[r²SCAN] hexagonal V4Hf3N8 in P63/mmc: bulk modulus K = 269 GPa
[r²SCAN] tetragonal Bi5Pb2In5Ta3 in P4/nmm: ρ = 9.68 g/cc, energy relative to the most stable decomposition products = 98 meV atom⁻¹, cohesive energy = 3.49 eV per atom, N(E_F) = 0.47 per eV per atom
[MPB, on r2SCAN+rVV10 with the gap of HSE06] trigonal Si7C9 in P3m1 (remark: the shortest wavelength that was tried): shortest wavelength with anomalous dispersion in a waveguide = 507 nm
[r2SCAN+rVV10] (021)-oriented orthorhombic Cu3K2Se3 surface in Cmcm: WF = 4.23 eV
[r2SCAN+U] GeO2 in I4/m: magnetic moment = 0.00 μ_B/atom
[r²SCAN] tetragonal ordered Cu2Cd0.5Zn0.5O4 in I-4: atomic volume = 10.1 Å³/atom
[DD-RSH-CAM with spin-orbit coupling] monoclinic PaSr2P3 in C2/m: calculated bandgap difference (lowest direct − fundamental, DD-RSH-CAM) = 0.16 eV
[r²SCAN] (100)-oriented orthorhombic WVSi4N8 surface in Pmma: WF = 5.55 eV
[r2SCAN+rVV10] orthorhombic ErRb2Cl5 in Pnma: atomic volume = 30.1 Å³/atom
[r²SCAN] tetragonal CuPN2 in I-42d: ρ = 5.32 g/cc, energy relative to the most stable decomposition products = 16 meV atom⁻¹, cohesive energy = 4.48 eV per atom
[linear response in r2SCAN] rhombohedral Nb5Ta2Hf in R3m: total EPC strength = 1.16
[r2SCAN, of the electrons alone, at long wavelengths] tetragonal GaKTe2 in I4/mcm: Δn = 0.449, refraction index = 2.623
[r2SCAN+U] Ca2FeOsO6 in Cm: bulk modulus K = 172 GPa
[r2SCAN+U] tetragonal MnO in I-4m2: ρ = 4.46 g/cc; vs expt.: MnO (manganosite, Fm-3m): density = 5.4 g/cm³
[r²SCAN] orthorhombic Sn3HfO8 in Pmmm: ρ = 7.50 g/cc, energy relative to the most stable decomposition products = 14 meV atom⁻¹, cohesive energy = 5.58 eV per atom
[r²SCAN] rhombohedral VTiH3 in R3m: maximum magnetic moment on an individual atom = 0.98 Bohr magnetons, saturation magnetization = 0.00 T, spin polarization ratio at the Fermi energy (absolute value) = 0.00 %, energy of the lowest non-ferromagnetic order relative to the ferromagnetic state = -61 meV per magnetic atom
[r2SCAN+rVV10] (0001)-oriented trigonal Cd5P2I4 surface in P31m (remark: may be polar): surface energy = 0.39 J/m^2
[r²SCAN] cubic SnNaK3 in I-43m: formation enthalpy = -0.11 eV per atom
[HSE06] rhombohedral InNaSe2 in R-3m: calculated direct band gap = 2.12 eV, calculated E_g^SOC = 1.77 eV
[r²SCAN] trigonal Y2H3Te in P-3m1: magnetic moment = 0.00 μ_B/atom
[r²SCAN] Mo3Tc2Si3 in I4/m, spin-orbit: if heavy: logarithmic moment ω_log of the Eliashberg spectral function at the r2SCAN level, after any spin-orbit correction = 17.1 meV, clean-limit London penetration depth (r2SCAN, with any spin-orbit correction) = 103 nm, r2SCAN superconducting coherence length in the clean limit, including any spin-orbit correction = 8 nm, superconducting gap variation across the Fermi surface (r2SCAN, SOC-corrected where applicable) = 36 %, λ_ep⟨(ħω)²⟩ in r²SCAN, including any correction for spin–orbit coupling = 497 meV²
[Boltzmann transport with scattering in proportion to the density of states (r2SCAN's bands fitted to HSE06's, with spin-orbit coupling)] orthorhombic Bi2Te3 in Fddd, temperature: 600, bands: hse06, doping: 19: thermopower at n = 10¹⁹ cm⁻³ and T = 600 K with a scattering rate proportional to the density of states = -214 uV/K, thermopower at 600 K for 10¹⁹ cm⁻³ hole doping with a scattering rate proportional to the density of states = -258 uV/K
[r2SCAN+D3] (001)-oriented monoclinic Be5LiNOF12 surface in C2: surface energy = 0.23 J/m^2
[r²SCAN] tetragonal VGe2 in I4/mmm: shear modulus μ = 115 GPa, Young's modulus = 272 GPa
[r²SCAN] cubic In2TlSe4 in Fd-3m: formation enthalpy = -0.55 eV per atom
[DD-RSH-CAM with spin-orbit coupling] hexagonal NbKTe2 in P63/mmc: calculated band gap = 0.97 eV
[r2SCAN+rVV10] tetragonal In2SeS2 in I41md: formation enthalpy = -0.67 eV per atom
[r2SCANh, of the electrons alone, at long wavelengths] rhombohedral Sn2Li2Te3 in R-3m: Δn = 0.736, refraction index = 3.776
[r²SCAN] BeZr6Cl12 in R-3: high-frequency dielectric constant ε_∞ = 5.07, minimum optical phonon frequency at q = 0 = 70 cm-1, frequency of the highest optical mode at the Γ point (LO–TO splitting included) = 708 cm-1
[r²SCAN] (010)-oriented monoclinic MoHg2O4 surface in C2/c: surface energy = 0.22 J/m^2
[r²SCAN] chalcopyrite ZnSiP2 in I-42d: bulk modulus K = 94 GPa; vs expt.: bulk modulus = 97.5 GPa (powder)
[r²SCAN] (110)-oriented cubic Be26ZnO27 surface in F-43m: surface energy = 1.53 J/m^2